r²SCAN run on Si8C7Ge [Pm], [001] axis strained uniaxially by +1.2% finished: lattice constant a = 5.530 Å, lattice constant b = 3.133 Å, lattice constant c = 10.76 Å, density = 3.451 g/cm³, mean distance to the nearest neighbour = 1.917 Å, shortest distance from Ge to its first shell of neighbours = 2.189 Å
r2SCAN+rVV10 run on SnReSe2Te2 [Pm], pressure: 4.5 GPa finished: lattice constant a = 5.716 Å, lattice constant b = 3.428 Å, lattice constant c = 7.228 Å, density = 8.467 g/cm³, mean distance to the nearest neighbour = 2.586 Å, shortest distance from Sn to its first shell of neighbours = 2.740 Å
GGA-PBE run on LaFe2NiIn6 [Pmmn] finished: lattice constant a = 4.453 Å, lattice constant b = 7.648 Å, lattice constant c = 12.35 Å
GGA-PBEsol run on ordered Sn0.5Ge0.5 [R3m] finished: lattice constant a = 4.312 Å, lattice constant c = 53.67 Å, density = 5.514 g/cm³, mean distance to the nearest neighbour = 2.604 Å, shortest distance from Sn to its first shell of neighbours = 2.645 Å, longest distance from Sn to its first shell of neighbours = 2.822 Å
GGA-PBEsol run on LaMnAu2 [P4/mmm], +1% biaxial strain parallel to (001) finished: lattice constant a = 3.365 Å, lattice constant c = 7.152 Å, density = 12.05 g/cm³, mean distance to the nearest neighbour = 2.882 Å, shortest distance from Mn to its first shell of neighbours = 2.773 Å, longest distance from Mn to its first shell of neighbours = 2.773 Å
r²SCAN run on CoAl3 [P4/mmm], +0.8% biaxial strain parallel to (001) finished: lattice constant a = 2.750 Å, lattice constant c = 7.343 Å, density = 4.183 g/cm³, mean distance to the nearest neighbour = 2.529 Å, shortest distance from Al to its first shell of neighbours = 2.456 Å, longest distance from Al to its first shell of neighbours = 2.999 Å
GGA-PBE run on PdNi3GeSi3 [Pm], [010] axis strained uniaxially by -1% finished: lattice constant a = 5.393 Å, lattice constant b = 3.360 Å, lattice constant c = 5.881 Å, density = 6.846 g/cm³, mean distance to the nearest neighbour = 2.344 Å, shortest distance from Si to its first shell of neighbours = 2.260 Å
r²SCAN run on Ti2SnO6 [C2] finished: lattice constant a = 9.741 Å, lattice constant b = 5.402 Å, lattice constant c = 6.064 Å, density = 3.231 g/cm³, mean distance to the nearest neighbour = 1.825 Å, β of the conventional cell = 90.33 °
GGA-PBE run on Pt5Ga3 [Cmmm], pressure: 15 GPa finished: lattice constant a = 7.374 Å, lattice constant b = 7.912 Å, lattice constant c = 3.915 Å, density = 17.22 g/cm³, mean distance to the nearest neighbour = 2.588 Å, shortest distance from Pt to its first shell of neighbours = 2.498 Å; vs measured: Pt5Ga3 (Cmmm): a = 7.44, b = 8.031, c = 3.948 Å (diffraction, on the paper's own axes)
GGA-PBEsol run on RhCo [P3m1] finished: lattice constant a = 2.604 Å, lattice constant c = 8.274 Å, density = 11.07 g/cm³, mean distance to the nearest neighbour = 2.486 Å
PBE+D3(BJ) run on TaNbMo2O11 [R3m] finished: lattice constant a = 5.663 Å, lattice constant c = 25.23 Å, density = 4.562 g/cm³, mean distance to the nearest neighbour = 1.804 Å
GGA-PBEsol run on ZnSnO3 [R32], pressure: 5 GPa finished: lattice constant a = 5.237 Å, lattice constant c = 14.05 Å, density = 6.929 g/cm³, mean distance to the nearest neighbour = 2.016 Å, shortest distance from O to its first shell of neighbours = 2.005 Å, longest distance from O to its first shell of neighbours = 2.242 Å
GGA-PBE run on BaAl2SnO6 [R32], pressure: 1.5 GPa finished: lattice constant a = 5.394 Å, lattice constant c = 13.52 Å, density = 5.934 g/cm³, mean distance to the nearest neighbour = 2.013 Å, shortest distance from Sn to its first shell of neighbours = 2.073 Å, longest distance from Sn to its first shell of neighbours = 2.073 Å
GGA-PBEsol run on ZrCd2 [I4/mmm] finished: lattice constant a = 3.119 Å, lattice constant c = 12.63 Å, density = 8.549 g/cm³, mean distance to the nearest neighbour = 3.028 Å, shortest distance from Zr to its first shell of neighbours = 3.069 Å, longest distance from Zr to its first shell of neighbours = 3.119 Å
r²SCAN run on Sr2TiRuO6 [P4/mmm] finished: lattice constant a = 3.922 Å, lattice constant c = 7.866 Å, density = 5.766 g/cm³, mean distance to the nearest neighbour = 2.114 Å, shortest distance from O to its first shell of neighbours = 1.940 Å, longest distance from O to its first shell of neighbours = 1.994 Å
PBE+U run on NaTlMnO4 [Cmcm] finished: lattice constant a = 5.911 Å, lattice constant b = 9.577 Å, lattice constant c = 7.068 Å